Calculated properties

| compound | symmetry | case | experiment | method | remark | result |
|---|---|---|---|---|---|---|
| TiAl3O6 | R3 | - | - | SevenNet-l3i5 (machine-learned potential) | without LO-TO splitting | highest phonon wavenumber at q = 0 (without LO–TO splitting) 671 1/cm |
| Li3AgCl3Br | No. 107 | uniaxially strained by -2% along [110] | - | PBE | doubtful | longest Cl bond length in the first coordination shell 2.985 Å |
| ordered Ge0.9Si0.1 | No. 160 | - | - | GFN1-xTB (tight binding) | - | bulk modulus 69 GPa |
| CoZnOTe | R3m | - | - | optB86b-vdW | - | electronic density of states near the Fermi level (within about 0.2 eV) 0.513 states/eV per atom; average electron speed at the Fermi level 2.313 10⁵ m/s |
| LiPd4PBi2 | No. 123 | - | - | MACE-MPA-0 (machine-learned potential) | - | lowest optical phonon frequency at Γ (imaginary shown as negative) -94.60 1/cm |
| ZrWGe2Si2 | No. 38 | - | - | PET-OMat-S (machine-learned potential) | without LO-TO splitting | highest phonon wavenumber at q = 0 (without LO–TO splitting) 303 1/cm |
| Cd5Hg2SeTe6 | No. 44 | - | - | r2SCAN | - | CBM effective mass 0.05 mₑ |
| ordered Ta0.5Nb0.5N | No. 44 | - | - | TPSS | doubtful: it includes the strain energy of another functional's geometry | E_f -1.16 eV per atom |
| Hf2AuAl3 | No. 166 | biaxially strained by +2.4% in the (11-20) plane | - | LDA | - | cell volume per atom 17.2 A^3/atom |
| ordered Ge0.5Si0.5O2 | No. 20 | uniaxially strained by +2% along [001] | - | PBE | - | CBM effective mass 0.53 mₑ |
| GaIn2BN4 | No. 8 | - | - | PBE | - | m_h* (harmonic average over directions) 0.179 mₑ |
| VGe2 | No. 62 | - | - | PW91 | - | electronic density of states near the Fermi level (within about 0.4 eV) 0.722 states/eV per atom |
| SrPbSn2O6 | Amm2 | +3% uniaxial strain along [010], other dimensions held | - | PBE | - | uniaxial normal stress (compression negative) 5.722 GPa |
| ScInN2 | R-3m | - | - | MACE-MPA-0 (machine-learned potential) | - | bulk modulus 169 GPa |
| InAlO3 | No. 155 | - | - | MACE-MPA-0+D3(BJ) (machine-learned potential) | - | shear modulus (VRH average) 89.66 GPa; aggregate Young's modulus Y (VRH) 233.1 GPa; elastic stiffness c11 345.8 GPa; elastic stiffness c12 163.9 GPa; elastic stiffness c13 116.6 GPa; elastic stiffness c33 283.3 GPa |
| ordered In0.25Ga0.75P | No. 156 | - | - | PBEsol | - | CBM effective mass 0.16 mₑ |
| ZrS3 | P21/m | -2% biaxial strain in the (001) plane | ZrS3 (P21/m): a = 5.124, b = 3.624, c = 8.98 Å (diffraction, on the paper's own axes); unstrained ZrS3 (monoclinic, P21/m): density 3.66 g/cm³ (298 K) | r2SCAN+D3(BJ) | - | lattice parameter a 5.034 Å; cell parameter along the b axis 3.561 Å; cell length c 9.094 Å; density 3.848 g/cm^3; mean NN distance 2.332 Å; shortest S–neighbor distance in the first coordination shell 2.067 Å |
| AlBiFe2O6 | C2/m | - | - | r2SCAN | not the ground state; doubtful: it includes the strain energy of another functional's geometry | E_f -1.43 eV per atom |
| Ge3Si2C | No. 156 | - | - | PBE | - | lattice parameter a 3.753 Å; cell length c 9.288 Å; density 4.193 g/cm^3; mean NN distance 2.215 Å; shortest Ge–neighbor distance in the first coordination shell 2.007 Å; longest Ge bond length in the first coordination shell 2.444 Å |
| PtCrO3 | No. 148 | - | - | PBE+U | - | maximum local spin moment 3.100 μ_B |
| CuBiS2 | Pnma | +2.4% biaxial strain in the (001) plane | unstrained CuBiS2 (Pnma): volume 21.85 Å³/atom (diffraction) | RPBE | - | cell volume per atom 24.5 A^3/atom |
| PdPt2Si3 | No. 99 | in the PdNi2Si3 lattice | - | LDA | doubtful | electronic density of states near the Fermi level (within about 0.4 eV) 0.142 states/eV per atom |
| KCaBi | No. 129 | - | - | PBEsol | - | lowest optical phonon frequency at Γ (imaginary shown as negative) 53.49 1/cm |
| AuAg | No. 194 | - | - | LAK | - | computed energy gap 0.00 eV |
| NaMgAs | No. 129 | at 1 GPa | - | HSE06@PBE | - | computed energy gap 1.86 eV |
| CsBiO3 | No. 221 | - | - | LDA | - | aggregate compressional wave velocity V_P 4.776 km/s; S-wave velocity of the polycrystalline material 2.887 km/s; Debye temperature from elastic wave velocities 374.9 K |
| 21R-SiC | No. 160 | uniaxially strained by +1.5% along [0001] | unstrained SiC (P3m1): volume 10.34 Å³/atom (diffraction) | PET-OMat-S (machine-learned potential) | - | cell volume per atom 10.6 A^3/atom |
| PbTeO3 | No. 11 | - | - | HSE06@PBE | - | computed lowest direct bandgap 3.466 eV |
| Cu2InScO4 | P-31m | - | - | PBE | - | CBM effective mass 0.63 mₑ |
| Mg6S5Te | P3m1 | - | - | PBE | - | computed lowest direct bandgap 0.920 eV |
| VZr2N3 | No. 164 | - | - | PBE | doubtful | density 6.935 g/cm^3; mean NN distance 2.202 Å; lattice parameter a 3.169 Å; cell length c 7.583 Å; average distance from the V site to its 6 nearest neighbors 2.149 Å |
| CaFeV3O8 | Cmc21 | - | - | PBE+U | - | lattice parameter a 6.165 Å; cell parameter along the b axis 10.68 Å; cell length c 9.263 Å |